Q: What does MACE-MPA-0 (machine-learned potential) give for Fe2Rh2Pd3 [R3m] (remark: without LO-TO splitting)?
A: The highest phonon wavenumber at q = 0 (without LO–TO splitting) is 260 1/cm.

Task: estimate the LDA result for a 2D slab of cadmium(II) bromide (CdBr2) (remark: without LO-TO splitting).
Answer: highest phonon wavenumber at q = 0 (without LO–TO splitting) 188 1/cm

Task: estimate the PET-OMat-S (machine-learned potential) result for NiPd7Al8 [Cm] (remark: without LO-TO splitting).
Answer: highest phonon wavenumber at q = 0 (without LO–TO splitting) 348 1/cm

Task: estimate the MACE-MPA-0 (machine-learned potential) result for YbBiO2 [R-3m] (remark: without LO-TO splitting).
Answer: highest phonon wavenumber at q = 0 (without LO–TO splitting) 557 1/cm

Q: What does SevenNet-l3i5 (machine-learned potential) give for Ti2OF5 [Imm2] (remark: without LO-TO splitting)?
A: The highest phonon wavenumber at q = 0 (without LO–TO splitting) is 604 1/cm.

Task: estimate the PBEsol result for BaYSe2F [P4/mmm] (remark: without LO-TO splitting).
Answer: highest phonon wavenumber at q = 0 (without LO–TO splitting) 426 1/cm

Q: What does r²SCAN give for MgHg3Se3Te [P3m1] (remark: without LO-TO splitting)?
A: The highest phonon wavenumber at q = 0 (without LO–TO splitting) is 276 1/cm.

Task: estimate the SevenNet-0+D3(BJ) (machine-learned potential) result for SrLa2S2F4 [I4/mmm] (remark: without LO-TO splitting).
Answer: highest phonon wavenumber at q = 0 (without LO–TO splitting) 347 1/cm

Task: estimate the PBEsol+D3(BJ) result for TeAsCl [P3m1] (remark: without LO-TO splitting).
Answer: highest phonon wavenumber at q = 0 (without LO–TO splitting) 252 1/cm

Task: estimate the rVV10 result for C10H6N2O4 [P-1] (at 1.5 GPa) (remark: without LO-TO splitting).
Answer: highest phonon wavenumber at q = 0 (without LO–TO splitting) 3210 1/cm

Q: What does GAM give for K5PdAgO2 [P4/mmm] (remark: without LO-TO splitting)?
A: The highest phonon wavenumber at q = 0 (without LO–TO splitting) is 413 1/cm.

Task: estimate the PET-OMat-S (machine-learned potential) result for MgZnHg4S2Se4 [Cm] (remark: without LO-TO splitting).
Answer: highest phonon wavenumber at q = 0 (without LO–TO splitting) 327 1/cm

Q: What does MACE-MPA-0 (machine-learned potential) give for Ce2Rh3Al [R-3m] (remark: without LO-TO splitting)?
A: The highest phonon wavenumber at q = 0 (without LO–TO splitting) is 311 1/cm.

Q: What does PBEsol give for lithium gallium oxide (LiGaO2) [P6_3/mmc] (remark: without LO-TO splitting)?
A: The highest phonon wavenumber at q = 0 (without LO–TO splitting) is 937 1/cm.

Q: What does AM05 give for LaHf [Pm-3m] (remark: without LO-TO splitting)?
A: The highest phonon wavenumber at q = 0 (without LO–TO splitting) is 128 1/cm.

Q: What does PET-OMat-S (machine-learned potential) give for Sc3Zr3VBi2 [P-62m] (remark: without LO-TO splitting)?
A: The highest phonon wavenumber at q = 0 (without LO–TO splitting) is 272 1/cm.

Task: estimate the PBEsol result for CaSnSeO6 [P312] (remark: without LO-TO splitting).
Answer: highest phonon wavenumber at q = 0 (without LO–TO splitting) 661 1/cm

Task: estimate the PET-OMat-S (machine-learned potential) result for Ti2MnFeIr2Al2 [P-4m2] (remark: without LO-TO splitting).
Answer: highest phonon wavenumber at q = 0 (without LO–TO splitting) 377 1/cm

Task: estimate the PET-OMAD-S (machine-learned potential) result for V7Ag [I4/mmm] (remark: without LO-TO splitting).
Answer: highest phonon wavenumber at q = 0 (without LO–TO splitting) 279 1/cm

Q: What does PET-MAD-S 1.6 (machine-learned potential) give for AgInPb5 [P4/mmm] (remark: without LO-TO splitting)?
A: The highest phonon wavenumber at q = 0 (without LO–TO splitting) is 107 1/cm.

Q: What does PBEsol+D3(BJ) give for LiCaH3 [Pm-3m] (remark: without LO-TO splitting)?
A: The highest phonon wavenumber at q = 0 (without LO–TO splitting) is 1329 1/cm.

Task: estimate the rev-vdW-DF2 result for elemental chlorine (Cl) [Cmce] (external pressure of 3 GPa) (remark: without LO-TO splitting).
Answer: highest phonon wavenumber at q = 0 (without LO–TO splitting) 447 1/cm
Measurements on Cl (Cmce) at ambient pressure find a highest zone-centre phonon of 540 cm⁻¹ (15 K, Raman spectroscopy).

Task: estimate the PET-OMat-S+D3(BJ) (machine-learned potential) result for LiHg2GaSe4 [I-4] (remark: without LO-TO splitting).
Answer: highest phonon wavenumber at q = 0 (without LO–TO splitting) 380 1/cm

Task: estimate the PBEsol result for La2FeTe [R-3m] (remark: without LO-TO splitting).
Answer: highest phonon wavenumber at q = 0 (without LO–TO splitting) 136 1/cm